First-principles data

LDA run on Ag2 Mg2 P4 Sr3 (No. 164), +2% biaxial strain in the (10-10) plane, other dimensions held finished: calculated band gap = 0.31 eV
r2SCAN run on K2 Pt1 S2 (No. 36) (remark: without LO-TO splitting) finished: highest zone-center phonon frequency = 351 cm⁻¹
HSE06 run on H3 K2 Rb1 (No. 71) finished: calculated smallest direct gap = 3.763 eV
r2SCAN run on Mg1 S1 (No. 216) (remark: without LO-TO splitting) finished: highest zone-center phonon frequency = 339 cm⁻¹ [experimental value: Mg1 S1 (Fm-3m): highest zone-centre phonon = 240 cm⁻¹ (infrared spectroscopy)]
r2SCAN run on As1 Mg1 Zr3 (No. 221) finished: volume = 25.4 Å³ per atom
r2SCAN run on Ag2 Ca1 Se2 (No. 164) finished: mean electron effective mass = 0.14 electron masses
optB88-vdW run on Ag2 Ba1 Ga3 (No. 191) (remark: doubtful) finished: density of states within about 0.2 eV of the Fermi level = 0.432 states/eV per atom
MACE-MPA-0 (machine-learned potential) run on Mo1 Nb4 Ti1 (No. 164) finished: elastic constant C44 = 41.05 GPa, Poisson's ratio (Hill average) = 0.434, longitudinal speed of sound in a polycrystal = 4.968 km/s, transverse speed of sound in a polycrystal = 1.694 km/s, elastic Debye temperature = 220.8 K